Ta₄As₃P (C2, #5) by PBEsol => theoretical band gap E_g 0.00 eV
Ca₄AsSbO(100) surface (I4mm, #107), slab thickness = 9.1 Å by PBEsol => conduction band minimum below the vacuum level 2.44 eV
HfTe₂ (P-3m1, #164), 2D sheet, 2L by PBEsol => WF 4.87 eV
GaInS₂ (P6₃mc, #186), 2D sheet, thickness 1 layer by r2SCAN+D3(BJ) (remark: doubtful: it includes the strain energy of another functional's geometry) => ΔE_f -0.72 eV atom⁻¹
GaInBP₃(11-20) surface (P3m1, #156), slab thickness = 5.6 Å by PBEsol => ⟨d_NN⟩ 2.172 angstrom, slab thickness between the outermost nuclei 4.548 angstrom, shortest interatomic contact 1.915 angstrom
BeSiP₂(11-20) surface (R3m, #160), slab thickness = 10.8 Å by WC => conduction band minimum below the vacuum level 5.14 eV
Cu3Se2 (P-421m), Cl substituting for Se, 25% Cl by LDA => near-Fermi-level density of states (DOS, window half-width ≈ 0.4 eV) 0.466 states/eV per atom
Na2LiRh3O6 (C2/m), neutral Na vacancy, 36-atom cell by r²SCAN => average outward displacement of the defect's nearest neighbors 0.025 angstrom, largest displacement of a host atom 0.442 angstrom
TiZrO₄(001) surface (P2₁, #4), slab thickness = 15.2 Å by vdW-DF-cx => VBM depth below vacuum 4.18 eV
altaite (PbTe), (110) surface plane, slab thickness = 9.3 Å by revPBE => conduction band minimum below the vacuum level 3.70 eV; vs observed: PbTe (cubic, Fm-3m): electron affinity 4.6 eV (298 K)
Ge₃Si₃N₈ (R3, #146), neutral missing Ge atom, 28 atoms/cell by PBEsol => net spin magnetization integrated over the cell 3.999 μ_B, maximum spin magnetic moment on a single atom 0.499 μ_B
GeSi₅N₈ (I-4, #82), C substituting for N (next to 1 Ge and 2 Si), site fraction 1/16 by PBE0@PBE => theoretical HOMO-LUMO gap 2.980 eV, net spin magnetization integrated over the cell 1 μ_B, maximum spin magnetic moment on a single atom 0.228 μ_B
hexagonal ReB₂, P substituting for B, x_P = 6.25% by LDA => near-Fermi-level density of states (DOS, window half-width ≈ 0.4 eV) 0.166 states/eV per atom
rhombohedral Sb₂Te₃, neutral Te-on-Sb antisite, supercell of 35 atoms, under antimony-rich conditions by optB88-vdW (remark: doubtful: it includes the strain energy of another functional's geometry) => E_f 1.13 eV
MoP(10-10) surface (P6₃/mmc, #194), slab thickness = 11.1 Å by PBEsol => WF 4.83 eV
BaTiO3 (Amm2), neutral O vacancy (site 1 of 2), under -2.4% of biaxial strain in the (001) plane, 30-atom cell by PBEsol => average outward displacement of the defect's nearest neighbors 0.162 angstrom, largest displacement of a host atom 0.268 angstrom
AlSc₃ZnMgO₈ (R3m, #160) by rigid-ion Morse (force field) => Hill shear modulus 75.52 GPa, Hill-averaged Young's modulus 197.9 GPa, highest Γ-point phonon frequency of the simulation cell 796.5 cm-1, enthalpy of mixing ΔH_mix from the F-43m end members MgZnAl₄O₈ and MgZnSc₄O₈ 45.76 meV/atom, VRH Poisson's ratio 0.310, v_L (polycrystal) 8.314 km/s
NaC (I4₁/acd, #142) by PBE => ΔE_f 0.16 eV atom⁻¹; vs observed: formation enthalpy 17.16 kJ/mol for Na2C2 (powder, 298.15 K, National Bureau of Standards selected value from thermochemical measurements)
HfPtSi (Pnma), Ag substituting for Pt, 1 in 8 by LDA => theoretical HOMO-LUMO gap 0.000 eV
SrCl₂(100) surface (Pnnm, #58), slab thickness = 9.9 Å by HSE06@PBE => VBM depth below vacuum 8.46 eV
Ga₆NbTa(110) surface (Cmme, #67), slab thickness = 4.6 Å by PBE => WF 4.22 eV
MoWN₂ (P3m1, #156), ε_biaxial = +1%, strain plane (0001) by PBE => near-Fermi-level density of states (DOS, window half-width ≈ 0.4 eV) 0.580 states/eV per atom
WSSe (R3m, #160), 2D sheet, 2L by LDA => theoretical lowest direct bandgap 1.312 eV; vs observed: WSSe (alloy, P63/mmc): optical gap 1.77 eV (1 layer, micro-photoluminescence peak)
Al₂GaInN₄(11-20) surface (P3m1, #156), slab thickness = 6.5 Å by HSE06@PBE => VBM depth below vacuum 6.34 eV
HgZnSSe (P3m1) by PBEsol => average volume per atom 23.8 Å³ per atom
MoW₃S₂Te₆ (Pm, #6), Cl substituting for Te (site 1 of 6), x_Cl = 16.7% by rev-vdW-DF2 => near-Fermi-level density of states (DOS, window half-width ≈ 0.4 eV) 0.284 states/eV per atom
HfSnO₃ (R-3, #148) by PBEsol (remark: doubtful: it includes the strain energy of another functional's geometry) => ΔE_f -2.65 eV atom⁻¹
Zn2PI (R3m), sheet, 2 layers by GLLB-SC => theoretical band gap E_g 2.01 eV
CoRhV₂Ge₂(100) surface (Pmn2₁, #31), slab thickness = 7.4 Å by r²SCAN => theoretical band gap E_g 0.00 eV
CdI2-type MgCl₂ by PBE+D3(BJ) => ΔE_f -2.00 eV atom⁻¹; vs observed: MgCl2 (R-3m): formation enthalpy -2.2174 eV/atom (298 K)
Sc2AlN3 (C2/m), (100) surface, 9.2 Å film by r²SCAN => theoretical band gap E_g 1.18 eV
Ge₂CrWTe₆, 2D sheet by PBEsol (remark: doubtful: a missing or small moment may come from starting with too little spin, or none) => ΔE_f 0.12 eV atom⁻¹